DFT results

| compound | space group | system | method | formation energy [eV/atom] | expt. |
|---|---|---|---|---|---|
| tetragonal Zr3GeO8 | I-42m | without spin polarization | DFT (r2SCAN) | -3.27 | - |
| AgAlSnS4 | I-4 | - | r2SCANh | -0.73 | - |
| monoclinic MoGeAs | C2/m | - | DFT (r2SCAN) | -0.16 | - |
| tetragonal Ce4SnSb2 | I-42d | - | r2SCAN+rVV10 | -1.07 | - |
| Hf3Ni5 | Cmcm | - | DFT (r2SCAN) | -0.47 | - |
| orthorhombic Sc4HfN5 | Immm | - | DFT (r2SCAN) | -2.19 | - |
| monoclinic AuSbTe | C2/m | - | r2SCAN+rVV10 | 0.09 | - |
| tetragonal AgZn2InPo4 | I-42m | - | DFT (r2SCAN) | -0.25 | - |
| stannite Ag2ZnGeS4 | - | - | r2SCAN+rVV10 | -0.44 | Ag2ZnGeS4 (phase not stated): formation enthalpy = -448.9 kJ/mol (298.15 K, from equilibrium with GeS, Ge and ZnS, extrapolated from about 500 K, EMF of galvanic cells) |
| cubic Ho3TlN | Pm-3m | - | DFT (r2SCAN) | -1.13 | - |
| GdPd | Pm-3m | - | DFT (r2SCAN) | -0.80 | GdPd (Cmcm): formation enthalpy = -165 kJ/mol, or -0.856 eV/atom (298 K, high temperature calorimetry) |
| Ag2CdSiTe2Se2 | C2 | - | r2SCAN+rVV10 | -0.29 | - |
| Sc2Ti2N3 | C2/m | - | DFT-PBEsol | -1.72 | - |
| orthorhombic Ca2Cu3 | Cmcm | - | DFT (r2SCAN) | -0.08 | - |
| monoclinic Li2ZrO3 | C2/c | - | DFT (r2SCAN) | -2.96 | formation enthalpy = -1777 kJ/mol (298.15 K, isoperibol solution calorimetry) |
| La3Pt8Ga3 | C2/m | - | r2SCAN+rVV10 | -1.04 | - |